Crystal  Case  Functional  Directionally averaged κL at 300 K (BTE, r2SCAN+U) [W m⁻¹ K⁻¹]  measured
HT-CoLiO₂  temperature: 300  Boltzmann equation in r2SCAN+U  30.32  thermal conductivity 4 W/(m K) (polycrystal, 280 K, steady-state)